With PBE+D3(BJ), we obtain for monoclinic TaPtTe<sub>4</sub> (space group P2/m, No. 10) a mean atomic volume of 26.0 Å^3/atom.
With MACE-MPA-0 (machine-learned potential), we obtain for tetragonal FeNiO<sub>2</sub> (space group P4/mmm, No. 123) a mean atomic volume of 10.2 Å^3/atom.
Calculations on tetragonal La<sub>2</sub>CoCuSb<sub>4</sub> (space group P-4m2, No. 115) with PBEsol yield a mean atomic volume of 23.8 Å^3/atom.
With r2SCAN+rVV10, we obtain for rhombohedral MoSTe (space group R3m, No. 160) a mean atomic volume of 21.3 Å^3/atom.
With PBEsol, we obtain for rhombohedral CrNbCSi (space group R3m, No. 160) (-2% biaxial strain in the (0001) plane) a mean atomic volume of 11.9 Å^3/atom.
Calculations on cubic ordered In<sub>0.75</sub>Ga<sub>0.25</sub>N (space group P-43m, No. 215) with PBE yield a mean atomic volume of 14.9 Å^3/atom.
With SevenNet-0 (machine-learned potential), we obtain for monoclinic YInSi<sub>2</sub>O<sub>7</sub> (space group C2, No. 5) a mean atomic volume of 12.9 Å^3/atom.
With GFN1-xTB (tight binding), we obtain for trigonal ordered Ge<sub>0.5</sub>Si<sub>0.5</sub>C (space group P3m1, No. 156) (P3m1 order with 12% unlike pairs) a mean atomic volume of 11.8 Å^3/atom.
With PBE, we obtain for trigonal Ag<sub>8</sub>Cu<sub>7</sub>Al (space group P3m1, No. 156) (-1.5% uniaxial strain along [11-20]) a mean atomic volume of 15.2 Å^3/atom.
With SevenNet-l3i5 (machine-learned potential), we obtain for hexagonal manganese diboride (MnB<sub>2</sub>) (space group P6/mmm, No. 191) a mean atomic volume of 7.5 Å^3/atom. Experiment gives it a volume of 7.92 Å³/atom (diffraction).
Calculations on orthorhombic Bi<sub>2</sub>Al<sub>4</sub>O<sub>9</sub> (space group Pbam, No. 55) with r2SCAN yield a mean atomic volume of 11.9 Å^3/atom. As measured, it has a volume of 11.90 Å³/atom (diffraction).
Calculations on monoclinic Sc<sub>5</sub>InN<sub>6</sub> (space group P2/m, No. 10) (+0.8% biaxial strain in the (001) plane) with MACE-MPA-0 (machine-learned potential) yield a mean atomic volume of 11.8 Å^3/atom.
Calculations on hexagonal AlBNP (space group P-6m2, No. 187) (-0.75% biaxial strain in the (0001) plane) with PBE+D3(BJ) yield a mean atomic volume of 13.8 Å^3/atom.
Calculations on rhombohedral lithium aluminum hexahydride (Li<sub>3</sub>AlH<sub>6</sub>) (space group R-3, No. 148) (+1% uniaxial strain along [0001]) with PBEsol yield a mean atomic volume of 8.6 Å^3/atom. In experiments on unstrained Li3AlH6 (R-3), the volume is 8.94 Å³/atom (diffraction).
With PET-MAD-S 1.6 (machine-learned potential), we obtain for tetragonal ordered Na<sub>0.5</sub>Li<sub>0.5</sub>Cl (space group P4/mmm, No. 123) a mean atomic volume of 19.6 Å^3/atom.
With PET-OMat-S (machine-learned potential), we obtain for LaBiTi2O6 (space group P4/mmm) (at 8 GPa) a mean atomic volume of 12.0 Å^3/atom.
Calculations on rhombohedral Sc<sub>3</sub>InAlN<sub>5</sub> (space group R3m, No. 160) with PET-OMat-S (machine-learned potential) yield a mean atomic volume of 11.2 Å^3/atom.
With r2SCAN, we obtain for TiRuO3 (space group R3c) a mean atomic volume of 10.3 Å^3/atom.
With PBEsol, we obtain for rhombohedral Ru<sub>2</sub>Cu<sub>3</sub> (space group R-3m, No. 166) (-1% biaxial strain in the (0001) plane) a mean atomic volume of 12.3 Å^3/atom.
Calculations on rhombohedral InSbTe<sub>3</sub> (space group R3m, No. 160) with PBE+D3(BJ) yield a mean atomic volume of 30.8 Å^3/atom.
With PBEsol, we obtain for zinc aluminate spinel a mean atomic volume of 9.5 Å^3/atom. In the lab, it shows a volume of 9.46 Å³/atom (diffraction).
With CHGNet 0.3.0 (machine-learned potential), we obtain for Cs2Ag4Cl4IBr (space group Pm) (-2.4% uniaxial strain along [001]) a mean atomic volume of 33.5 Å^3/atom.
With LDA, we obtain for trigonal Bi<sub>6</sub>Te<sub>5</sub>Se (space group P3m1, No. 156) a mean atomic volume of 32.3 Å^3/atom.
Calculations on trigonal Ag<sub>2</sub>CuSn (space group P3m1, No. 156) (at 4 GPa) with MACE-MPA-0 (machine-learned potential) yield a mean atomic volume of 18.0 Å^3/atom.
With MACE-MPA-0 (machine-learned potential), we obtain for Ga6AlSb7 (space group Imm2) (-0.5% biaxial strain in the (001) plane) a mean atomic volume of 29.7 Å^3/atom.
With PBE, we obtain for monoclinic In<sub>2</sub>Ga<sub>3</sub>P<sub>3</sub>As<sub>2</sub> (space group Cm, No. 8) (-1.5% biaxial strain in the (100) plane) a mean atomic volume of 23.6 Å^3/atom.
With revPBE+D3(BJ), we obtain for chalcopyrite zinc tin phosphide (space group I-42d, No. 122) a mean atomic volume of 22.1 Å^3/atom.
Calculations on rhombohedral Ru<sub>4</sub>Mn<sub>3</sub> (space group R3, No. 146) (at 10 GPa) with PBE yield a mean atomic volume of 12.4 Å^3/atom.
Calculations on Pt2NCl (space group P-4m2) with PBEsol yield a mean atomic volume of 15.0 Å^3/atom.
With PBE, we obtain for cubic mercury telluride (HgTe) (space group F-43m, No. 216) (-1.6% uniaxial strain along [110]) a mean atomic volume of 36.7 Å^3/atom. In experiments on unstrained HgTe (F-43m), the volume is 34.01 Å³/atom (diffraction).
With PET-OMat-S (machine-learned potential), we obtain for tetragonal ordered Ta<sub>0.5</sub>Nb<sub>0.5</sub>Ru<sub>3</sub> (space group P4/mmm, No. 123) (-1.5% uniaxial strain along [100]) a mean atomic volume of 14.8 Å^3/atom.
With r2SCAN, we obtain for orthorhombic tritungsten carbide (W<sub>3</sub>C) (space group Pnma, No. 62) (-1.6% biaxial strain in the (010) plane) a mean atomic volume of 12.8 Å^3/atom.